Simulation summary

CdSmCsSe3 (space group #63)
functional: r2SCAN meta-GGA
volume: 32.9 Å³/atom
expt.: volume 31.66 Å³/atom (153 K, diffraction)